| crystal | symmetry | case | functional | remark | result | measured |
|---|---|---|---|---|---|---|
| trigonal Mn2Ga2S5 | P-3m1 | - | r2SCAN+rVV10 | - | net magnetic moment 0.00 μB/atom | - |
| rhombohedral Cr3VO6 | R-3 | - | r2SCAN+U+rVV10 | - | shear modulus 114 GPa; Young's modulus 296 GPa | - |
| cubic thulium dihydride | - | wavelength: 555, thickness: 200 | PBEsol, for the best-conducting or the mean polarisation | - | energy of the lowest plasmon for the best-conducting or the mean polarisation 1.67 eV; photon energy at which transitions between bands give an ε2 of 1 for the best-conducting or the mean polarisation 2.17 eV | - |
| tetragonal gallium selenide (GaSe) | I4/mcm | (100) surface plane | r2SCAN | perhaps lowered by a distortion | surface energy 0.18 J/m2 | - |
| orthorhombic HfTa2O7 | Pnna | - | HSE06 | - | calculated least direct gap 4.51 eV; calculated band gap with spin-orbit coupling 4.51 eV | - |
| triclinic barium hexafluoroantimonate (BaSb2F12) | P-1 | - | r2SCAN+rVV10 | - | shear modulus 17 GPa; Young's modulus 43 GPa | - |
| ZrCuSiAs-type LaZnAsO | P4/nmm | temperature: 300 | r2SCAN | - | lattice thermal conductivity along c at 300 K by the Boltzmann equation in r2SCAN 3.07 W/(m K) | - |
| tetragonal iron monostannide (FeSn) | P4/mmm | - | r2SCAN | - | largest atomic moment 2.37 μB; magnetisation 0.00 T; size of the spin polarisation at Fermi level 0.00 %; lead of parallel spins over the best other order -89 meV per magnetic atom | FeSn (P6/mmm): ordered moment = 1.55 μB (for Fe, 4.2 K) |
| orthorhombic In2AlN3 | Cmc21 | - | Boltzmann equation in the hybrid HSE06 | - | share of the lattice thermal conductivity that is tunnelling between modes at 300 K by the Boltzmann equation in HSE06 0.16 %; ratio of the best direction's lattice thermal conductivity to the worst's at 300 K by the Boltzmann equation in HSE06 1.18; lattice thermal conductivity in its worst direction at 300 K by the Boltzmann equation in HSE06 47.70 W/(m K); mean width of the phonons, as a share of their frequency, at 300 K by the Boltzmann equation in HSE06 0.36 %; mean lattice thermal conductivity at 300 K by the Boltzmann equation in HSE06 52.79 W/(m K); mean lattice thermal conductivity in HSE06 at 300 K in grains of 20 nm 5.9 W/(m K) | - |
| rhombohedral ordered PtTe0.5Se0.5(0001) surface | R3m | - | r2SCAN | - | surface energy 0.14 J/m2 | - |
| orthorhombic LaO(O2) | Cmcm | - | the RPA on the rivals' mixture (on r2SCAN's orbitals) | - | energy above the rivals' mixture by the RPA 116 meV per atom | - |
| rhombohedral TaW6(10-17) surface | R-3m | - | r2SCAN+D4 | - | work function 4.81 eV | - |
| LiInS2 | Pna21 | - | r2SCAN with the gap of HSE06, with independent particles | - | highest principal long-wave refractive index 2.17; energy of the single oscillator that stands for its dispersion 6.6 eV | - |
| monoclinic TmBiO3(111) surface | C2/c | - | r2SCAN | 4f levels left out | ionization energy 5.54 eV | - |
| monoclinic TiTaO4 | Pc | double counting: following, bands: r2scan, kelvin: 600, wavelength: 633 | r2SCAN+DMFT at 600 K with no U on the anions | - | reflectance at 633 nm by DMFT 15 %; absorption coefficient at 633 nm by DMFT 5.8 per μm; photon energy at which an insulator's absorption reaches 5 per μm by DMFT 1.6 eV; solar absorptance of an insulator's 200 nm film by DMFT 57 % | - |
| L12 ZrPt3 | - | - | r2SCAN+rVV10 | - | volume 16.1 Å³/atom | volume = 15.88 Å³/atom (diffraction) |
| tetragonal Rh7Ag2In8 | I4/mmm | - | PBEsol | - | bulk modulus 153 GPa | - |
| tetragonal BaAg2GeS4 | I-42m | - | r2SCAN | - | volume 23.7 Å³/atom | volume = 23.36 Å³/atom (diffraction) |
| ullmannite-type BiIrSe | - | - | Meep, on r2SCAN with the gap of HSE06 | - | wire-grid extinction ratio at 365 nm 46.1 dB; wire-grid transmittance at 365 nm 61 % | - |
| orthorhombic Ra2Pt2Ag | Immm | - | PBEsol | - | shear modulus 24 GPa; Young's modulus 64 GPa | - |
| orthorhombic Na2PdTe2 | Immm | spin polarisation off | r2SCAN+rVV10 | - | density 5.06 g/cm³; cohesive energy 3.11 eV/atom; states at Fermi level 0.056 per eV per atom | - |
| Sr4Cu2O7 | P21/c | - | strained cells' levels (r2SCAN, without spin-orbit coupling) | - | electrons' deformation potential 0.6 eV | - |
| tetragonal BaSrV2O6 | P4/mmm | double counting: following, bands: r2scan, kelvin: 600 | r2SCAN+DMFT at 600 K, paramagnetic, with an assumed rate for phonons | with mostly assumed scattering | resistivity at 600 K by DMFT 78 μΩ cm | - |
| monoclinic InSb2S4I | C2/m | - | r2SCAN | - | electronic permittivity 10.02 | - |